Calculated properties

TcCl3 in C2/m, neutral Cl-on-Tc antisite, 32-atom cell | rVV10 | density of states within about 0.4 eV of the Fermi level: 0.735 states/eV per atom
WGeSi in #99, Al replacing Si (Al_{Si}) (next to 1 Ge, 4 Si and 5 W), 1 in 16 | SOGGA11 (remark: doubtful: it includes the strain energy of another functional's geometry) | substitution energy: -0.21 eV
Cd3Mg2SeTe4 in #160, (11-20) slab, 6.8 Å film | GGA-PBEsol | calculated smallest direct gap: 1.730 eV
Pt2Se3Te, neutral Pt vacancy (next to 5 Se and 1 Te) in a sheet, 24-atom cell, from the pure elements | HSE06+D3(BJ) (remark: doubtful: it includes the strain energy of another functional's geometry) | formation energy: 3.26 eV
PdNiPt8La2 in #187 | r2SCAN-L | formation energy: -0.74 eV/atom
Cu3Pt4W in #12, neutral antisite Cu on the Pt sublattice (Cu_{Pt}), 32-atom cell, from the pure elements | r²SCAN | formation energy: 0.79 eV
GaS in #166, Cu replacing Ga (Cu_{Ga}), 1 in 14 | DD-r2SCANH | calculated widest gap near the Fermi level: 1.530 eV | calculated gap between filled and empty levels: 1.286 eV; vs experiment: GaS (3-layer polytype, R-3m): band gap 2.55 eV (film, room-temperature photoluminescence)
NbRb2O3F, thin (100)-oriented layer, about 10 Å thick, with Na for the outermost Rb | GGA-PBEsol | calculated band gap: 1.02 eV
CaMg6Zn6 in P6/mmm, neutral Mg vacancy (12-fold site), 39-atom cell, from the pure elements | GGA-PBEsol | formation energy: 0.60 eV
NiIr2Zr in #123, Hf replacing Zr (Hf_{Zr}), 25% Hf | MS1 | density of states within about 0.4 eV of the Fermi level: 0.711 states/eV per atom
SnCdPb2Te4 in #99, P replacing Te (P_{Te}) (next to 1 Cd, 1 Pb and 4 Sn), 1 in 16 | r²SCAN | density of states within about 0.4 eV of the Fermi level: 0.245 states/eV per atom
BiSc8Sb3S4 in #42 | PET-OMAD-S (machine-learned potential) | transverse speed of sound in a polycrystal: 2.938 km/s | elastic Debye temperature: 350.6 K